DFT results

compound; space group; case; method; remark; result; expt.
CaSrMn2O6; P4/mmm; -; PBE; "not the ground state; doubtful"; "D(E) averaged from about 0.2 eV below to about 0.2 eV above E_F 0.224 states/eV per atom; spin polarisation near the Fermi level 80.66 %"; -
rhombohedral Al1 Ga5 N6; #146; -; MACE-MPA-0+D3(BJ) (machine-learned potential); -; volume 11.3 A^3/atom; -
rhombohedral ordered Al₀.₈In₀.₂N; #166; -; MACE-MPA-0 (machine-learned potential); -; volume 9.3 A^3/atom; -
rhombohedral Al1 In1 O3; #167; -; SevenNet-l3i5 (machine-learned potential); -; "elastic stiffness constant C44 86.60 GPa; isotropic Poisson ratio (VRH) 0.339; longitudinal sound speed in the polycrystalline material 6.418 km/s; aggregate shear-wave velocity V_S 3.166 km/s; Debye temperature Θ_D from the average sound velocity 486.9 K"; -
tetragonal ordered HfGe₀.₅Si₀.₅O₄; #119; -; mBJ; -; calculated energy band gap 6.73 eV; -
hexagonal C2 Si1 Zr1; #186; -; PET-OMAD-S (machine-learned potential); -; lowest zone-center optical phonon frequency (negative if imaginary) 59.88 cm⁻¹; -
In3GaP4; P-43m; -; GW (G0W0 from PBE); -; calculated energy band gap 1.38 eV; In0.75Ga0.25P (P63mc): band gap = 1.6 eV (nanostructure, 10 K, photoluminescence assigned to band-to-band emission)
hexagonal mercuric oxide; -; biaxially strained by +0.75% in the (0001) plane; PBE+D3(BJ); without LO-TO splitting; maximum zone-center phonon frequency (no LO-TO splitting) 552 cm⁻¹; -
Cd3ZnSe4; Cm; -; MACE-MPA-0 (machine-learned potential); -; lowest zone-center optical phonon frequency (negative if imaginary) 34.09 cm⁻¹; -
monoclinic ordered Sn₀.₅Si₀.₅O₂; #3; -4.5% axial strain in the [010] direction; PBEsol; -; "a-axis lattice constant 5.815 angstrom; lattice parameter b 5.013 angstrom; unit cell dimension c 8.449 angstrom; crystal density 4.309 g/cc; mean distance to the closest neighbouring atom 1.719 angstrom; shortest Si nearest-neighbour distance 1.618 angstrom"; -
Fe3CoMn2; P3m1; -; PET-OMat-S (machine-learned potential); -; "elastic stiffness constant C44 99.86 GPa; isotropic Poisson ratio (VRH) 0.217; longitudinal sound speed in the polycrystalline material 5.976 km/s; aggregate shear-wave velocity V_S 3.593 km/s; Debye temperature Θ_D from the average sound velocity 543.4 K"; -
monoclinic N3 Nb1 Ta2; #8; biaxially strained by -0.8% in the (001) plane; PBE; -; "D(E) averaged from about 0.2 eV below to about 0.2 eV above E_F 0.048 states/eV per atom; total energy per atom referenced to zero strain 3.226 meV/atom; avg. in-plane stress (+ = tension) -5.785 GPa"; -
monoclinic ordered GaP₀.₂₅As₀.₂₅Sb₀.₅; #8; -; GW (G0W0 from PBE); doubtful: the step to a band edge, which was taken from another method's bands, may not hold here; calculated E_g (direct) 0.939 eV; -
MoP; P-6m2; at 2.5 GPa; PET-OMat-S (machine-learned potential); -; volume 14.3 A^3/atom; MoP (P-6m2) at ambient pressure: volume = 14.35 Å³/atom (diffraction)
monoclinic Cr1 N4 Nb2 Ti1; #10; -; PET-OMat-S (machine-learned potential); -; K_0 259 GPa; -
MnCoO2; I41/amd; -; PBEsol; -; formation energy per atom -1.11 eV per atom; -